Within PET-OMAD-S (machine-learned potential), Be4GeSn (R-3m) (remark: without LO-TO splitting) is found to have a top zone-centre optical mode of 491 cm⁻¹.
Within PET-OMAD-S (machine-learned potential), AgCu2AsTe4 (I-42m) ((001) plane strained biaxially by +1.6%, remaining dimensions unchanged) is found to have a total energy per atom referenced to zero strain of 4.920 meV/atom and a ⟨σ∥⟩ (tension positive) of 1.730 GPa.
Within r²SCAN, CsK3AuCl3 (Pm-3m) ((111)-plane biaxial strain: -3%) is found to have a total energy per atom referenced to zero strain of 4.127 meV/atom and a ⟨σ∥⟩ (tension positive) of -0.619 GPa.
PtS2O8 (C2/m) was studied in MACE-MPA-0+D3(BJ) (machine-learned potential), where its G_VRH equals 11.14 GPa, its E_VRH equals 28.38 GPa and its Poisson's ratio from the Hill-averaged bulk and shear moduli equals 0.274.
Within GGA-PBEsol, KLaIn2Br6 (R3) (remark: doubtful: two programs disagree under PBEsol) is found to have a calculated minimum direct energy gap of 2.676 eV.
Within r2SCAN+D3(BJ), In2B2O4SeS (Cm) (remark: doubtful) is found to have a conduction-band effective mass of 0.37 m0.
TiMo3S4Te4 (P3m1) (-0.5% [11-20] uniaxial strain) was studied in rVV10, where its near-Fermi-level density of states (DOS, window half-width ≈ 0.4 eV) equals 0.399 states/eV per atom, its total energy per atom referenced to zero strain equals 0.127 meV/atom and its uniaxial stress σ (positive in tension) equals -0.440 GPa.
1T-TiTe2 (P-3m1) (on the lattice of TaTe2) was studied in HSE06+D3(BJ), where its near-Fermi-level density of states (DOS, window half-width ≈ 0.2 eV) equals 0.325 states/eV per atom and its mean magnitude of the group velocity on the Fermi surface equals 5.895 10⁵ m/s.
Within DFT-LDA, Hf3S4Se2 (P3m1) is found to have a harmonic average of the effective mass of holes over crystal directions of 0.287 m0.
β-SbO2 (C2/c) was studied in HSE, where its calculated electronic band gap equals 3.45 eV. In experiments on SbO2 (Pna21), the band gap is 3.26 eV (powder, UV-vis absorption at room temperature).
ScNbO4 (Cmc21) was studied in r²SCAN (remark: doubtful), where its conduction-band effective mass equals 1.56 m0.
Within DFT-LDA, Sc5InN6 (P-3m1) (remark: doubtful: it includes the strain energy of another functional's geometry) is found to have a heat of formation of -1.93 eV atom⁻¹.
Within GGA-PBEsol, Sr3PbO4 (Amm2) ((100)-plane biaxial strain: +4.5%) is found to have a softest optical mode frequency at q = 0 (negative if unstable) of 37.02 cm⁻¹, a ⟨ε∞⟩ of 5.269 and a static refractive index n(0) averaged over directions of 2.295.
BaSr2O3 (Cmcm) was studied in mBEEF, where its V/N equals 18.4 Å3/atom.
YRhAu2 (I4/mmm) was studied in r²SCAN, where its near-Fermi-level density of states (DOS, window half-width ≈ 0.2 eV) equals 0.292 states/eV per atom, its mean magnitude of the group velocity on the Fermi surface equals 5.215 10⁵ m/s, its isotropically averaged Drude plasma energy equals 3.679 eV, its bare in-plane plasma frequency ωp,ab equals 3.346 eV, its Drude plasma frequency for light polarized along c equals 4.268 eV and its orientationally averaged ρλ figure of merit equals 22.22 10⁻¹⁶ Ω m².
Within GGA-PBEsol, Hf2Mo2C3 (I4/mmm) is found to have a near-Fermi-level density of states (DOS, window half-width ≈ 0.2 eV) of 0.492 states/eV per atom, a G_VRH of 169.2 GPa, an E_VRH of 417.1 GPa, a stiffness matrix element C11 of 565.4 GPa, a stiffness matrix element C12 of 75.36 GPa and a stiffness matrix element C13 of 125.3 GPa.
Within AM05, Mn3Sn (Pm-3m) (remark: not the ground state) is found to have a near-Fermi-level density of states (DOS, window half-width ≈ 0.2 eV) of 1.056 states/eV per atom, a mean magnitude of the group velocity on the Fermi surface of 1.924 10⁵ m/s, a degree of spin polarisation around EF of -49.96 % and a largest local spin magnetic moment μ_spin of 3.155 Bohr magnetons. As measured, Mn3Sn (P63/mmc) has an ordered moment of 2.54 μB (single crystal, for Mn, single-crystal neutron diffraction at 300 K).
Within GGA-PBEsol, Zn2HfO4 (Pbam) is found to have an εs of 26.4.
Within HSE, Mg3Ir2RhGa3 (P-62m) is found to have a calculated electronic band gap of 0.00 eV.
ordered In0.5Ga0.5N (P3m1) (-2% [0001] uniaxial strain) was studied in PBEsol on HSE06 bands+SOC, where its isotropically averaged electron mobility μe at room temperature equals 1698 cm²/(V s), its electron mobility along the stress direction at room temperature equals 1726 cm²/(V s), its μn (⊥ stress, avg., 300 K) equals 1684 cm²/(V s), its isotropically averaged hole mobility (T = 300 K) equals 47.44 cm²/(V s), its hole mobility parallel to the applied stress at room temperature equals 33.23 cm²/(V s) and its mean transverse hole mobility μh (⊥ loading axis, T = 300 K) equals 54.55 cm²/(V s).
Within GGA-PBEsol, TaNi6Si4 (P-6m2) is found to have a B0 of 219 GPa.
Within HSE, Hf2ZrSnSe2S6 (Cm) (remark: doubtful: it includes the strain energy of another functional's geometry) is found to have a ΔE_mix vs. C2/m Hf2ZrSnSe8 and C2/m Hf2ZrSnS8 of 2.790 meV/atom.
Ti3RePt2 (P4/mmm) was studied in PET-OMat-S (machine-learned potential), where its softest optical mode frequency at q = 0 (negative if unstable) equals 75.51 cm⁻¹.
Within MACE-MPA-0 (machine-learned potential), MgHf2C (R3m) is found to have a stiffness matrix element C44 of 28.15 GPa and a Poisson's ratio from the Hill-averaged bulk and shear moduli of 0.289.